Calculated properties

With DFT (PBEsol), we obtain for Sr2MnCoO6 in P4/mmm a net spin moment of 0.6 μB/atom.

With PET-OMat-S (machine-learned potential), we obtain for rhombohedral ZnCdTe$_2$ in R3m a mean atomic volume of 33 Å³/atom.

Calculations on orthorhombic HgCd$_2$BeSe$_4$ in Pmm2 with WC yield a directional harmonic mean hole mass ⟨1/m$_h$*⟩⁻¹ of 0.150 mₑ.

Calculations on chalcopyrite silver aluminium diselenide in I-42d with DFT (PBE) yield a compression modulus of 56 GPa.

Calculations on tetragonal CrLiPO$_4$ in I-4 with DFT (PBEsol) yield an average electron effective mass of 2.30 mₑ.

Calculations on TiN (titanium(III) nitride) (+1.5% uniaxial strain along [111]) with MEAM (force field) yield an energy difference ΔE with respect to the unstrained lattice of 2.588 meV/atom and a uniaxial stress σ (positive in tension) of 5.860 GPa.

Calculations on β-quartz silicon(IV) oxide (+3% biaxial strain in the (0001) plane) with DFT (PBE) yield a mean atomic volume of 14 Å³/atom. In the lab, unstrained SiO2 (P6222) shows a volume of 13.23 Å³/atom (diffraction).

Calculations on orthorhombic In$_4$GaP$_5$ in Imm2 (at 0.5 GPa) with DFT (PBEsol) yield a lattice parameter a of 4.081 Å, a b lattice parameter of 20.43 Å, a c-axis length of 5.776 Å, a ρ of 4.716 g/cm3, an average nearest-neighbour interatomic distance of 2.464 Å and a mean distance d$_{avg}$ of the 4 nearest atoms from the In site of 2.532 Å.